{"formula": "trigonal MgZn₂PAs", "sg": "P3m1, #156", "xc": "PBE0@PBE", "computed smallest direct gap [eV]": 2.324}
{"formula": "NaAuSe", "sg": "P4/nmm", "xc": "PET-OMat-S (machine-learned potential)", "lowest optical phonon at the zone centre (negative if imaginary) [cm⁻¹]": -77.70}
{"formula": "orthorhombic ScIn₂GaN₄", "sg": "Cmmm, #65", "case": "(001) in-plane biaxial strain of -1.2%", "xc": "DFT-PBE", "volume [Å³/atom]": 11.9}
{"formula": "cubic perovskite cesium cadmium fluoride", "case": "(111) in-plane biaxial strain of +3%", "xc": "DFT (LDA)", "volume [Å³/atom]": 17.4}
{"formula": "IrNi3Si8", "sg": "Cmmm", "xc": "GFN1-xTB (tight binding)", "volume [Å³/atom]": 15.4}
{"formula": "tetragonal Ge₅SiN₈", "sg": "I4̄, #82", "case": "(001) in-plane biaxial strain of +1%", "xc": "DFT-PBEsol", "computed band gap [eV]": 2.09}
{"formula": "ZrSiO4", "sg": "I41md", "xc": "DFT (LDA)", "remark": "without LO-TO splitting", "highest zone-center phonon frequency [cm-1]": 899, "expt.": "ZrSiO4 (zircon, tetragonal, I41/amd): highest zone-centre phonon = 1008 cm⁻¹ (Raman spectroscopy)"}
{"formula": "stannite Cu₂ZnGeTe₄", "xc": "DFT (LDA)", "remark": "without LO-TO splitting", "highest zone-center phonon frequency [cm-1]": 224}
{"formula": "K10N3I", "sg": "P-6m2", "case": "+3.6% uniaxial strain along [0001], other dimensions held", "xc": "DFT-PBEsol", "mean distance to the nearest neighbour [Å]": 2.928, "shortest distance from I to its first shell of neighbours [Å]": 4.044, "longest distance from I to its first shell of neighbours [Å]": 4.044}
{"formula": "orthorhombic chromium trioxide", "sg": "Ama2, #40", "case": "(001) in-plane biaxial strain of -1.2%", "xc": "PBE+D3(BJ)", "longest distance from O to its first shell of neighbours [Å]": 1.753, "strain normal to the (001) plane [%]": 0.868}
{"formula": "monoclinic Co₄IrSi₁₀", "sg": "C2/m, #12", "xc": "DFT (LDA)", "remark": "doubtful: it includes the strain energy of another functional's geometry", "formation energy [eV/atom]": -0.57}
{"formula": "Sn6C5Ge", "sg": "P31m", "xc": "DFT (LDA)", "mean electron effective mass [m_e]": 0.07}
{"formula": "monoclinic Ni₄GeSi₃", "sg": "Pm, #6", "case": "(010) in-plane biaxial strain of -1.2%", "xc": "DFT-PBE", "longest distance from Ni to its first shell of neighbours [Å]": 2.777, "strain normal to the (010) plane [%]": 1.442}
{"formula": "orthorhombic RuOS", "sg": "Cmmm, #65", "xc": "MACE-MPA-0 (machine-learned potential)", "remark": "doubtful: it relaxed to a cell whose proportions differ from the given one's by over 8%; without LO-TO splitting", "highest zone-center phonon frequency [cm-1]": 494}
{"formula": "tetragonal Sn₂Si₃Ge₅", "sg": "I4̄m2, #119", "case": "(100) in-plane biaxial strain of -1.5%", "xc": "DFT-PBEsol", "lattice constant c [Å]": 28.39, "density [g/cm³]": 4.849, "mean distance to the nearest neighbour [Å]": 2.459, "shortest distance from Sn to its first shell of neighbours [Å]": 2.570, "longest distance from Sn to its first shell of neighbours [Å]": 2.587, "strain normal to the (100) plane [%]": 1.036}
{"formula": "rhombohedral CoNiSi₄", "sg": "R3̄m, #166", "case": "(0001) in-plane biaxial strain of -1%", "xc": "DFT (LDA)", "computed band gap [eV]": 0.00}